Calculated properties

Q: What does PBEsol give for anti-Ruddlesden–Popper Ba₄As₂O?
A: The mean atomic volume is 32.5 A^3/atom.

Task: estimate the CHGNet 0.3.0 (machine-learned potential) result for matlockite-type BaFBr in P4/nmm.
Answer: mean atomic volume 26.4 A^3/atom
In the lab, it shows a volume of 25.20 Å³/atom (diffraction).

Task: estimate the r2SCAN result for ordered Ta₀.₂₅Nb₀.₇₅N in Fmm2.
Answer: mean atomic volume 10.8 A^3/atom

Q: What does MACE-MPA-0 (machine-learned potential) give for KSrNbBiO₆ in F4̄3m?
A: The mean atomic volume is 15.2 A^3/atom.

Task: estimate the MACE-MPA-0 (machine-learned potential) result for KLaHf₂O₆ in Amm2.
Answer: mean atomic volume 14.1 A^3/atom

Task: estimate the MACE-MPA-0 (machine-learned potential) result for hcp Ru in P63/mmc (-2.4% biaxial strain in the (11-20) plane).
Answer: mean atomic volume 13.4 A^3/atom
In experiments on unstrained Ru (P63/mmc), the volume is 13.57 Å³/atom (diffraction).

Q: What does PET-OMAD-S (machine-learned potential) give for Hf₂Sn₂S₇Te in Cm (under an applied pressure of 4 GPa)?
A: The mean atomic volume is 21.8 A^3/atom.

Task: estimate the LDA result for BaSe₃ in P4̄2₁m (+3% axial strain in the [100] direction).
Answer: mean atomic volume 26.3 A^3/atom
When unstrained BaSe3 (P-421m) is measured, the volume is 28.15 Å³/atom (diffraction).

Q: What does PET-OMat-S (machine-learned potential) give for Mg₂Ni₃P in R3̄m?
A: The mean atomic volume is 12.9 A^3/atom.

Task: estimate the GFN1-xTB (tight binding) result for α-Ga₂O₃ in R3̄c ((0001) plane strained biaxially by +1.5%).
Answer: mean atomic volume 10.6 A^3/atom
Experimentally, unstrained Ga2O3 (C2/m) has a volume of 10.44 Å³/atom (273 K, diffraction).

Q: What does r2SCAN give for Heusler MnNi2Ge in Fm-3m?
A: The mean atomic volume is 12.0 A^3/atom.

Task: estimate the rVV10 result for WMoSTe3 in P3m1 (-2.4% uniaxial strain along [1-100]).
Answer: mean atomic volume 24.0 A^3/atom